As measured, unstrained InTe (I4/mcm) has a band gap of 0.22 eV (polycrystal, optical absorption). At the r2SCAN+D3(BJ) level, hexagonal indium(II) telluride (InTe) in P6<sub>3</sub>/mmc (fixed InSe cell) shows a computed direct band gap of 1.710 eV.

At the SevenNet-l3i5 (machine-learned potential) level, Cd2SSe in R3m (R3m order with 12% unlike pairs) shows a ΔE<sub>f</sub> of -0.63 eV/atom.

At the PBEsol level, orthorhombic Ba<sub>3</sub>HfZr<sub>2</sub>O<sub>9</sub> in Cmmm ((001) plane strained biaxially by +3%, remaining dimensions unchanged) (remark: doubtful) shows a m<sub>h</sub>* (harmonic average over directions) of 1.237 m_0.

According to PBEsol, a 2D slab of tungsten(IV) selenide (WSe<sub>2</sub>) (uniaxial ΔL/L<sub>0</sub> = +1.5% along the in-plane direction orthogonal to a shortest lattice vector) has an in-plane transverse strain of -0.348 %.

At the revPBE level, cubic AlSbO<sub>3</sub> in Pm-3m shows a ΔE<sub>f</sub> of -1.64 eV/atom.

In experiments on TiO2 (P42/mnm), the volume is 10.38 Å³/atom (diffraction). According to r2SCAN, α-PbO2-type titanium(IV) oxide has a cell volume per atom of 10.3 Å^3/atom.

According to PBE, a sheet of HfSeTe (+2.4% biaxial strain in its plane) (remark: doubtful: the k-mesh, or the interpolation on it, may be too coarse) has a lowest zone-center optical phonon frequency (negative if imaginary) of -135.2 cm^-1.

According to PBEsol+D3, CdZnTe2 in R3m has a polycrystalline shear modulus in the Voigt-Reuss-Hill approximation of 17.04 GPa, a Young's modulus (Voigt–Reuss–Hill average) of 46.07 GPa, a C<sub>11</sub> of 77.08 GPa, a C<sub>12</sub> of 39.47 GPa and a C<sub>13</sub> of 37.24 GPa.

At the PBE+D3(BJ) level, NbWS4 in Cm (+2.4% uniaxial strain along [001], other dimensions held) shows an average nearest-neighbour interatomic distance of 2.426 Å, a distance from tungsten to the closest atom in its first coordination shell of 2.419 Å and a longest W bond length in the first coordination shell of 2.427 Å.

According to PBE, tetragonal Ca<sub>2</sub>TiTaO<sub>6</sub> in P4/mmm has a ρ of 5.387 g/cm³, an average nearest-neighbour interatomic distance of 2.112 Å, a lattice parameter a of 3.963 Å, a unit-cell edge length c of 7.948 Å and a Ta-site bond length averaged over the 6 nearest neighbours of 1.986 Å.

At the MACE-MPA-0+D3(BJ) (machine-learned potential) level, L12 Pd<sub>3</sub>Sn (-0.5% uniaxial deformation along [111]) shows an E<sub>strain</sub> of 0.261 meV/atom and a stress along the uniaxial loading direction (positive for tension) of -1.044 GPa.

According to LDA+U, Pb2CuZnO4 in P4/mmm has an electronic density of states near the Fermi level (within about 0.2 eV) of 0.103 states/eV per atom.